Experimentally, OsB2 (Pmmn) has a volume of 9.18 Å³/atom (diffraction). BLYP predicts that orthorhombic OsB2 (space group Pmmn) has a cell volume per atom of 9.6 Å³ per atom.

r2SCAN gives MoPt (space group No. 51) a cell volume per atom of 15.1 Å³ per atom.

Experimentally, HoAu2 (I4/mmm) has a volume of 20.15 Å³/atom (diffraction). r2SCAN+D3 predicts that HoAu2 (space group No. 139) has a cell volume per atom of 20.1 Å³ per atom.

In experiments on MgCu2 (Fd-3m), the volume is 14.42 Å³/atom (diffraction). OFR2 predicts that C15 MgCu2 has a cell volume per atom of 13.8 Å³ per atom.

As measured, EuAuSb (P63/mmc) has a volume of 26.70 Å³/atom (diffraction). r2SCAN0 gives EuAuSb (space group No. 194) a cell volume per atom of 27.4 Å³ per atom.

As measured, ZrV2 (Fd-3m) has a volume of 17.23 Å³/atom (diffraction). HSEsol predicts that C15 ZrV2 (space group Fd-3m) has a cell volume per atom of 17.0 Å³ per atom.

Experiment gives Ga2O3 (C2/m) a volume of 10.44 Å³/atom (273 K, diffraction). rVV10 predicts that β-Ga2O3 (space group No. 12) has a cell volume per atom of 11.1 Å³ per atom.

r2SCANh predicts that K2Mg(CO3)2 (space group R-3m) has a cell volume per atom of 11.9 Å³ per atom.

Experimentally, Tl3AsS4 (Pnma) has a volume of 27.39 Å³/atom (diffraction). revPBE predicts that Tl3AsS4 (space group No. 62) (remark: it relaxed far from the starting structure) has a cell volume per atom of 35.5 Å³ per atom.

As measured, GaN (P63mc) has a volume of 11.52 Å³/atom (diffraction). MS2 predicts that GaN has a cell volume per atom of 11.4 Å³ per atom.

BEEF-vdW predicts that CdCl2-type NiI2 (space group R-3m) has a cell volume per atom of 32.5 Å³ per atom.

Experimentally, Ni2B (I4/mcm) has a volume of 8.82 Å³/atom (diffraction). LAK gives Ni2B (space group No. 140) a cell volume per atom of 8.9 Å³ per atom.

PBEsol gives Fe2Ge3 (space group P-4c2) a cell volume per atom of 13.2 Å³ per atom.

Experimentally, TbN (Fm-3m) has a volume of 15.01 Å³/atom (diffraction). vdW-DF-cx predicts that TbN (space group No. 225) has a cell volume per atom of 14.7 Å³ per atom.

As measured, MnFe2O4 (Fd-3m) has a volume of 10.96 Å³/atom (diffraction). PBE predicts that spinel MnFe2O4 (space group Fd-3m) has a cell volume per atom of 10.8 Å³ per atom.

When Ba3Zr2S7 (P42/mnm) is measured, the volume is 26.32 Å³/atom (153 K, diffraction). r2SCAN+rVV10 predicts that Ba3Zr2S7 (space group No. 136) has a cell volume per atom of 26.6 Å³ per atom.

In experiments on NdPO4 (P21/c), the volume is 12.14 Å³/atom (diffraction). RPBE predicts that NdPO4 (space group P21/c) has a cell volume per atom of 13.1 Å³ per atom.

MACE-MPA-0 (a learned potential that was trained on PBE), at its own relaxed structure and not DFT's predicts that Fe2P-type Pt2Ge has a cell volume per atom of 15.7 Å³ per atom.

In experiments on Sr2YNbO6 (P21/c), the volume is 14.05 Å³/atom (293 K, diffraction). HSE06 predicts that Sr2YNbO6 (space group No. 14) has a cell volume per atom of 14.0 Å³ per atom.

In experiments on TiPtSn (F-43m), the volume is 19.48 Å³/atom (diffraction). rVV10 predicts that half-Heusler TiPtSn has a cell volume per atom of 20.6 Å³ per atom.

As measured, CoAs3 (Im-3) has a volume of 17.20 Å³/atom (diffraction). r2SCAN-L predicts that skutterudite CoAs3 has a cell volume per atom of 17.6 Å³ per atom.

When Zr3Al (Pm-3m) is measured, the volume is 21.18 Å³/atom (diffraction). BEEF-vdW predicts that L12 Zr3Al has a cell volume per atom of 21.1 Å³ per atom.

When As2S3 (P21/c) is measured, the volume is 23.38 Å³/atom (diffraction). AM05 gives orpiment (As2S3) (remark: it relaxed far from the starting structure) a cell volume per atom of 39.6 Å³ per atom.

In the lab, Cu2ZnSnSe4 (I-42m) shows a volume of 22.93 Å³/atom (diffraction). optB86b-vdW predicts that stannite Cu2ZnSnSe4 has a cell volume per atom of 23.4 Å³ per atom.